Computed values

According to HSE03, CdI2-type HfS$_2$ ((0001) biaxial strain, ε$_∥$ = -3%, ε$_⊥$ = 0) has a calculated lowest direct bandgap of 2.188 eV.
According to rVV10, PPb (No. 12) has a crystallographic density D$_x$ of 7.090 g cm⁻³, an average nearest-neighbor distance of 2.540 angstrom, an a-axis length of 16.32 angstrom, a lattice parameter b of 3.301 angstrom, a lattice parameter c of 13.17 angstrom and a lattice parameter β (conventional cell) of 109.4 deg.
According to vdW-DF-cx, PtReS$_4$ (No. 10) has a calculated band gap of 0.00 eV.
According to PBE+U, Ca$_3$CrO$_6$Y (No. 167) has a formation energy of -3.21 eV/atom.
At the r2SCAN level, Sr2FeAs2O8 (C2/m) shows a maximum local spin moment of 3.670 μB.
At the LDA level, AlCu$_2$Ru (No. 225) shows a V/N of 12.2 Å³ per atom.
According to LDA, LaScO3 (P3m1) (on the lattice of LaLuO3) has a calculated band gap of 3.38 eV. In the lab, unstrained LaScO3 (Pnma) shows a band gap of 6.0 eV (onset of optical conductivity).
According to r2SCAN, HfSe$_8$Ti$_2$Zr (No. 25) (+2% equibiaxial strain in (001)) (remark: doubtful: the average over energy may be far from the value at the Fermi level itself, and can even change the other way) has a mean density of states in a window of roughly ±0.4 eV centred on E$_F$ of 0.226 states/eV per atom.
At the r2SCAN level, GeHfRh (No. 189) (external pressure of 8 GPa) shows a V/N of 15.6 Å³ per atom.
At the PET-OMat-S (machine-learned potential) level, NbOs$_2$ (No. 227) shows a V/N of 16.3 Å³ per atom.
At the GLLB-SC level, Zn4GeSiO8 (I-4) (+1.5% uniaxial strain along [001], other dimensions held) shows a calculated band gap of 4.60 eV.
At the PBE level, O$_9$Pb$_2$SnTi$_3$ (No. 123) shows a V/N of 12.4 Å³ per atom.